Computed values

Measurements on unstrained Si (4-layer polytype, P63/mmc) find a highest zone-centre phonon of 516 cm⁻¹ (powder, Raman at room temperature). GGA-PBE gives hexagonal diamond Si (+1% (10-10) biaxial strain, out-of-plane dimension fixed) (remark: without LO-TO splitting) a highest-frequency Γ mode without LO–TO splitting of 490 1/cm.

GGA-PBEsol predicts that ordered Hf0.75Ti0.25O2 (I-42m) has a static relative permittivity of 47.6.

GGA-PBE gives La3FeAl2O9 (P4/mmm) (remark: doubtful: it includes the strain energy of another functional's geometry) an E_form of -2.94 eV per atom.

SevenNet-0 (machine-learned potential) predicts that InGa2Sb3 (Cm) (Cm order with 50% unlike pairs) has an E_form of -0.13 eV per atom.

In the lab, PtS2 (P-3m1) shows a highest zone-centre phonon of 343 cm⁻¹ (film, Raman). PET-MAD-S 1.6+D3(BJ) (machine-learned potential) predicts that PtS2 (P-3m1) (ε_[1-100] = +0.8%, uniaxial) (remark: doubtful: it relaxed to a cell whose proportions differ from the given one's by over 8%; without LO-TO splitting) has a highest-frequency Γ mode without LO–TO splitting of 350 1/cm.

PET-MAD-S 1.6 (machine-learned potential) gives PbGeSeS3 (P1) an E_form of -0.25 eV per atom.

r2SCAN+rVV10 gives Zr2As3PS12 (Pm) (remark: doubtful: it includes the strain energy of another functional's geometry) an E_form of -0.67 eV per atom.

GGA-PBE predicts that CO2 (P42/mnm) (remark: doubtful: it includes the strain energy of another functional's geometry) has an E_form of 0.16 eV per atom.

GGA-PBEsol predicts that KBiTi2O6 (P4/mmm) (at 2.5 GPa) has a volume of 11.6 A^3/atom.

SevenNet-l3i5 (machine-learned potential) gives ordered SnS1.75Te0.25 (R3m) (+1% equibiaxial strain in (0001)) a strain energy per atom of 0.875 meV per atom and an average of the two in-plane principal stresses (tension taken as positive) of 0.546 GPa.

GGA-PBE predicts that LiCdPO4 (I-4) (+1.6% (110) biaxial strain, out-of-plane dimension fixed) has an average nearest-neighbour interatomic distance of 1.726 Å, a shortest Cd–X distance (X in the first shell) of 2.239 Å and a first-shell Cd bond distance (max.) of 2.242 Å.

In the lab, Lu2Si2O7 (C2/m) shows an optical gap of 7.15 eV (10 K, exciton peak in synchrotron VUV luminescence excitation). PBEsol0 gives β-Lu2Si2O7 a computed minimum direct band gap of 7.040 eV.

PET-OMat-S (machine-learned potential) predicts that LuAlO3 (R3m) (-1% equibiaxial strain in (0001)) has a strain energy per atom of 1.839 meV per atom and an average of the two in-plane principal stresses (tension taken as positive) of -2.602 GPa.

GGA-PBE predicts that Cd4AlVO8 (P2/m) has an E_form of -1.57 eV per atom.

GGA-PBEsol predicts that In2Al5As7 (I-4m2) (+1.5% equibiaxial strain in (110)) has a lattice constant a of 4.098 Å, a lattice parameter c of 41.12 Å, a crystallographic density Dx of 4.277 g/cm^3, an average nearest-neighbour interatomic distance of 2.501 Å, a shortest As–X distance (X in the first shell) of 2.476 Å and a first-shell As bond distance (max.) of 2.620 Å.

r²SCAN predicts that HfZr2CN2 (C2/c) (remark: doubtful: it includes the strain energy of another functional's geometry) has an E_form of -1.75 eV per atom.

r²SCAN gives W3VGeSi7 (I4mm) a mean density of states in a window of roughly ±0.4 eV centred on EF of 0.242 states/eV per atom.

GGA-PBE predicts that CrIrSi (Pnma) has a computed lowest unoccupied minus highest occupied band energy on the Brillouin-zone sampling grid (can exceed the band gap, 0 if smaller than 0.1 eV) of 0.19 eV.

PET-OMAD-S (machine-learned potential) predicts that RbAlO2 (Fd-3m) (+1.6% (111) biaxial strain, out-of-plane dimension fixed) has a strain energy per atom of 5.858 meV per atom and an average of the two in-plane principal stresses (tension taken as positive) of 3.459 GPa.

In experiments on unstrained MgV2O6 (C2/m), the volume is 11.28 Å³/atom (diffraction). GGA-PBEsol gives MgV2O6 (C2/m) (ε_[100] = -0.8%, uniaxial) a volume of 13.1 A^3/atom.

PET-OMat-S (machine-learned potential) gives InGaS3 (C2/m) (+2% biaxial strain in the (100) plane) a strain energy per atom of 3.742 meV per atom and an average of the two in-plane principal stresses (tension taken as positive) of 1.349 GPa.

GGA-PBEsol gives CaMn2PAs (I4mm) a magnetic moment of 0.61 μB per atom.

PET-OMat-S (machine-learned potential) gives ScSi3 (Pm-3m) (in the unit cell of ScGa3) a Voigt–Reuss–Hill shear modulus of 18.80 GPa, a Young's modulus (Voigt–Reuss–Hill average) of 51.90 GPa, an elastic stiffness coefficient c11 of 84.15 GPa, an elastic stiffness coefficient c12 of 66.70 GPa, an elastic stiffness coefficient c44 of 31.21 GPa and a Hill-averaged Poisson ratio of 0.381.

GGA-PBEsol gives LuTaO4 (Pmn21) (in the unit cell of ScTaO4) (remark: doubtful) a harmonic average of the effective mass of holes over crystal directions of 2.517 m₀.